How well do first-principles methods describe C7H12O4 (P-1)?

### Volume
| source | value | notes |
|---|---|---|
| r²SCAN+rVV10 | 7.91 Å³/atom | calculated |
| expt. | 8.74 Å³/atom | 243 K, diffraction |